First-principles data

Calculations on Ni$_{3}$Pd in P-3m1 with PET-OMat-S (machine-learned potential) yield an elastic stiffness coefficient c$_{44}$ of 44.78 GPa. Calculations on cubic spinel Ge$_{3}$N$_{4}$ (uniaxially strained by +1% along [110]) with PBE yield a ΔE vs. the undeformed cell of 1.151 meV atom⁻¹ and a uniaxial tensile stress (negative in compression) of 3.930 GPa. With PBE, we obtain for CuPt-ordered In$_{0.5}$Al$_{0.5}$P in R3m a calculated lowest direct bandgap of 1.447 eV. When In0.5Al0.5P (alloy, F-43m) is measured, the smallest direct gap is 2.69 eV (film, 5 K). Calculations on 2H-SiC with CHGNet 0.3.0 (machine-learned potential) yield a volume of 10.5 Å^3/atom. Experimentally, it has a volume of 10.34 Å³/atom (diffraction). With r2SCAN, we obtain for LiBPbO$_{4}$ in I-4 a volume of 11.6 Å^3/atom. Calculations on HfZr2V2N5 in R-3m (+4.5% biaxial strain in the (11-20) plane, other dimensions held) with PBEsol yield a mean distance to the closest neighbouring atom of 2.203 angstrom, a shortest bond length from V to its first coordination sphere of 2.123 angstrom and a maximum first-shell bond length around vanadium of 2.325 angstrom. Calculations on IrNi$_{2}$Cu$_{2}$ in R-3m with WC (remark: doubtful: it includes the strain energy of another functional's geometry) yield a formation energy from the elements of 0.05 eV atom⁻¹. With MACE-MPA-0 (machine-learned potential), we obtain for ordered Na$_{0.5}$Li$_{0.5}$CuSe in P4mm a frequency of the lowest Γ-point optical mode (negative values denote imaginary frequencies) of 66.64 cm⁻¹. Calculations on ordered Hf$_{0.25}$Ti$_{0.75}$O$_{2}$ in P2 with SevenNet-0 (machine-learned potential) yield a volume of 11.0 Å^3/atom. Calculations on Sc2InGaSe6 in R3 (+3% biaxial strain in the (0001) plane) with SevenNet-0 (machine-learned potential) yield a volume of 25.3 Å^3/atom. Calculations on tiemannite (HgSe) (+1.5% (001) biaxial strain, out-of-plane dimension fixed) with PET-OMAD-S (machine-learned potential) yield a frequency of the lowest Γ-point optical mode (negative values denote imaginary frequencies) of 114.8 cm⁻¹. Calculations on TiSiC$_{2}$ in P6$_{3}$mc with AM05 yield a formation energy from the elements of -0.08 eV atom⁻¹. Calculations on Co2AgPd in P2/m with PBEsol yield a volume of 13.2 Å^3/atom. With r2SCAN, we obtain for Ru$_{2}$CoNiSi$_{8}$ in R3m a volume of 13.7 Å^3/atom. Calculations on SnSbF in P-6m2 (at 8 GPa) with PBE+D3(BJ) yield a density of electronic states g(E) within roughly 0.2 eV on either side of the Fermi level of 0.415 states/eV per atom and an average v$_{F}$ of 7.672 10⁵ m/s. Calculations on B2 AuMg in Pm-3m with PBEsol yield a volume of 17.3 Å^3/atom. Experimentally, AuMg (Pm-3m) has a volume of 17.48 Å³/atom (diffraction). With PBEsol, we obtain for CoFe$_{2}$Ni in Cmmm a magnetization M of 1.84 μB/atom. With PBEsol, we obtain for LiAg$_{2}$Al$_{2}$ in P4/nmm a volume of 18.5 Å^3/atom. With PBE, we obtain for TiTa4NbC6 in Cm a volume of 11.1 Å^3/atom. With PBE, we obtain for ordered Mg$_{0.25}$Zn$_{0.75}$Te in Pmm2 a hole eff. mass (directional harmonic avg.) of 0.228 m0. With PW91, we obtain for Mn3HgTe4 in P-43m (at 2 GPa) (remark: doubtful) a density of electronic states g(E) within roughly 0.2 eV on either side of the Fermi level of 0.388 states/eV per atom and a degree of spin polarisation around E$_{F}$ of -38.36 %. With HSE06@PBE, we obtain for a 2D sheet of W$_{3}$S$_{4}$Se$_{2}$ (remark: doubtful) an electron affinity (EA) of 2.98 eV. Calculations on pyrochlore Y2Hf2O7 in Fd-3m (-1% uniaxial strain along [110]) with PET-OMat-S (machine-learned potential) yield a volume of 13.1 Å^3/atom. With PBE, we obtain for In$_{3}$PAs$_{2}$ in P3m1 (biaxial ε$_{∥}$ = -1.5%, (0001) plane) a strain along the (0001) plane normal of 0.861 %.